## Ti6Al2C in Fm-3m
PBEsol results
average volume per atom: 15.1 Å3/atom

## RuO4 in C2/c, ε_biax = -2% in the (001) plane
rev-vdW-DF2 results
average volume per atom: 14.8 Å3/atom

## spinel CdAl2O4, under 4 GPa
WC results
average volume per atom: 10.4 Å3/atom

## InGa4AlP6 in Pmm2, +2% strain applied along the [001] axis
GFN1-xTB (tight binding) results
average volume per atom: 22.8 Å3/atom

## PtPdIn4 in P4/mmm
PET-OMat-S (machine-learned potential) results
average volume per atom: 22.6 Å3/atom

## C2N4O4S3 in C2/c
HSE06+D3 results
average volume per atom: 15.7 Å3/atom
measured: volume 15.61 Å³/atom (293 K, diffraction)

## Sr2RuAlO6 in Fm-3m, +1% biaxial strain in the (001) plane
PBEsol results
remark: not the ground state
average volume per atom: 11.4 Å3/atom

## C4H12Br4CuN2 in C2/c, under 3 GPa
r²SCAN+D4 results
average volume per atom: 10.6 Å3/atom

## Sr2CoPt3Si4 in P-4m2
r²SCAN+rVV10 results
average volume per atom: 17.7 Å3/atom

## Sr2ZrPbO6 in Pmna
r2SCAN results
average volume per atom: 14.3 Å3/atom

## TaCo in Pnma
HSE06 results
average volume per atom: 14.0 Å3/atom

## Mo2CrPdN in P4/mmm
PBEsol results
average volume per atom: 12.6 Å3/atom